Simulation summary

According to MACE-MPA-0 (machine-learned potential), N10Nb5Ta (Cm, #8) has a ΔEf of -0.9 eV per atom.

At the PET-MAD-S 1.6 (machine-learned potential) level, Ti3VWSi3 (P6322) shows a volume of 15 Å³/atom.

According to GGA-PBE, a (110) slab of 3C-AlN (9.3 Å film) has a mean nearest-neighbour distance of 1.856 Å, a slab thickness between the outermost nuclei of 7.758 Å and a minimum atomic pair distance r_min of 1.794 Å.

According to PBE0, As incorporated on the S sublattice (As_S) (next to 3 Hf) in HfS4Sn (P-3m1, #164) (1 in 16) has a computed max. energy gap near EF of 0.847 eV and a computed energy separation between the highest filled and lowest empty states of 0.000 eV.

At the AM05 level, In4S3Se (Pm-3m, #221) (remark: doubtful: it includes the strain energy of another functional's geometry) shows an InSe–InS mixing energy (Fm-3m endmembers as reference) of 7.525 meV atom⁻¹.

According to GGA-PBEsol, Nb substituting for Ti in TiAl2 (I41/amd) (1 in 8) has a substitution energy of 0.3 eV.

According to HSE06@PBE, BaHfO6SrZr (I-4, #82) has a computed minimum direct energy gap of 5.474 eV.

Measurements on ILa2Ni2 (P-6m2) find a = 4.139, c = 8.814 Å (296 K, X-ray diffraction). According to GGA-PBEsol, ILa2Ni2 (P-6m2, #187) has a lattice constant a of 4.061 Å, a lattice parameter c of 8.695 Å, a ρ of 6.981 g cm⁻³, a mean nearest-neighbour distance of 2.816 Å and a minimum atomic pair distance r_min of 2.345 Å.

According to GGA-PBE, Ge4PdPt3 (Pm, #6) (remark: doubtful: it includes the strain energy of another functional's geometry) has a PtGe–PdGe mixing energy (Pnma endmembers as reference) of -8.199 meV atom⁻¹.

According to SevenNet-l3i5 (machine-learned potential), B4NP3 (P63mc, #186) has an incompressibility of 175 GPa.

According to optB88-vdW, PbO-type FeTe has a magnetic moment per atom of 1.0 μ_B/atom.

According to PET-OMAD-S (machine-learned potential), Pb2SeSnTe2 (P-3m1, #164) has a ΔEf of -0.4 eV per atom.

In the lab, CdO (Fm-3m) shows a mean surface energy of 0.5 J/m² (rough surface enthalpy from heat of dissolution of powder, heat of solution calorimetry). According to r²SCAN, a (10-10) slab of wurtzite CdO (12.4 Å film) (remark: doubtful: it includes the strain energy of another functional's geometry) has a surface energy γ of 1.0 J/m2.

At the HSE level, the (11-20) surface of Zn2SSe (P3m1) (3.9 Å film) shows a computed minimum direct energy gap of 3.967 eV.

According to HSE, a (110) slab of GeO4Si (I41md, #109) (6.5 Å film) has an IP of 9.7 eV.

According to GGA-PBEsol, Co2GeNi2Si3 (Pm, #6) has a N(E) within ~0.4 eV of EF of 0.362 states/eV per atom.